Q: What does WC give for Au1 Ge1 Y2 in Amm2, #38?
A: The calculated band gap is 0.00 eV.

Task: estimate the DSH result for ordered BaAs0.25P2.75 in P1, #1.
Answer: calculated band gap 2.14 eV

Task: estimate the PBEsol result for Au1 Pr1 Sn1 in P6_3mc, #186 (on the lattice of PrAuGe).
Answer: calculated band gap 0.00 eV

Task: estimate the WC result for Ba2 H6 Mg1 in P-3m1, #164 (on the lattice of Sr2MgH6).
Answer: calculated band gap 2.64 eV

Q: What does r²SCAN+rVV10 give for Co1 Zr5 in P4/mmm, #123 (+3% shear strain between [100] and [001])?
A: The calculated band gap is 0.00 eV.

Task: estimate the HSE06 result for Hf4ZnSnO2 in P-6m2.
Answer: calculated band gap 0.00 eV

Task: estimate the PBEsol result for Ca1 Pt1 Si1 in P4/nmm, #129.
Answer: calculated band gap 0.00 eV

Q: What does HSE06 give for ordered Ge0.5Sn0.5S0.5Se0.5 in R-3m, #166?
A: The calculated band gap is 0.00 eV.

Task: estimate the QSGW result for ordered Mg0.5Hg0.5S in R-3m, #166 (at 4 GPa).
Answer: calculated band gap 3.08 eV

Task: estimate the HSE06 result for Na1 Pb1 Sb1 in P4/nmm, #129.
Answer: calculated band gap 0.00 eV

Q: What does AM05 give for Al2 N4 Sn1 Zn1 in I-4, #82?
A: The calculated band gap is 1.72 eV.

Task: estimate the HSE06 result for Ba2 F1 N1 in R-3m, #166 (+2.4% biaxial strain in the (0001) plane).
Answer: calculated band gap 1.82 eV

Task: estimate the HSE06+D3(BJ) result for Au1 Cl6 Zr1 in P-1, #2.
Answer: calculated band gap 0.00 eV

Q: What does r2SCAN give for C2 Ge2 Sn1 V3 in Pmm2, #25?
A: The calculated band gap is 0.00 eV.

Task: estimate the r2SCAN result for AuCuHgSiS4 in I-4.
Answer: calculated band gap 0.34 eV

Q: What does HSE06 give for Ba2SrSeO6 in Fm-3m?
A: The calculated band gap is 4.72 eV.

Q: What does PBEsol+SOC give for C1 Hf2 In1 in R-3m, #166?
A: The calculated band gap is 0.00 eV.
Measurements on C1 Hf2 In1 (211 MAX phase, P63/mmc) find a band gap of 0 eV (a metal, no gap).

Q: What does HSE06 give for InAl3Sb4 in P-43m (at 1 GPa)?
A: The calculated band gap is 1.51 eV.

Q: What does PBEsol give for Cs5 F1 H4 in C2/m, #12?
A: The calculated band gap is 2.45 eV.

Task: estimate the HLE17 result for Cu2CdGeSe4 in I-4 (on the lattice of Cu2ZnGeSe4).
Answer: calculated band gap 0.62 eV
In experiments on unstrained Cu2CdGeSe4 (I-42m), the band gap is 1.14 eV (powder, external quantum efficiency edge).

Task: estimate the HSE06 result for ScZr2HgN in P4/mmm.
Answer: calculated band gap 0.00 eV

Task: estimate the sX-LDA result for Hg1 S1 Si1 in Pmn2_1, #31.
Answer: calculated band gap 0.00 eV

Q: What does HSE06 give for Hf1 N3 Sc2 in I4/mmm, #139?
A: The calculated band gap is 0.00 eV.

Q: What does mTASK give for Cd3 Pb1 S4 in Cm, #8?
A: The calculated band gap is 2.69 eV.

Task: estimate the PBEsol+DMFT result for C54-TiSi2 (-0.8% biaxial strain in the (100) plane).
Answer: calculated band gap 0.00 eV
As measured, unstrained TiSi2 (Fddd) has a band gap of 0 eV (a metal, no gap).

Task: estimate the WC result for I2 Rb1 in I4/mmm, #139.
Answer: calculated band gap 1.62 eV

Task: estimate the HSEsol+SOC result for W in Pm-3n (+1% uniaxial strain along [110], other dimensions held).
Answer: calculated band gap 0.00 eV
When unstrained W (β, Pm-3n) is measured, the band gap is 0 eV (a metal, no gap).

Task: estimate the r²SCAN+D3(BJ) result for Ga1 In1 S1 Te3 Zn1 in P1, #1.
Answer: calculated band gap 1.31 eV

Q: What does r²SCAN+SOC give for ThCr2Si2-type LaCo2P2 (at 6 GPa)?
A: The calculated band gap is 0.00 eV.
Experiment gives LaCo2P2 (I4/mmm) at ambient pressure a band gap of 0 eV (a metal, no gap).

Task: estimate the M06-SX result for ordered In0.5Al0.5P0.5As0.5 in Pmm2, #25 (+3% biaxial strain in the (001) plane).
Answer: calculated band gap 1.87 eV

Q: What does MS2 give for Co3 Pt1 Si4 in R3, #146?
A: The calculated band gap is 0.00 eV.

Task: estimate the PBEsol result for Cd1 Pb2 S5 Sn2 in R-3m, #166 (+1.5% biaxial strain in the (0001) plane) (remark: doubtful: the gap is so narrow that the bands may be crossed or inverted).
Answer: calculated band gap 0.09 eV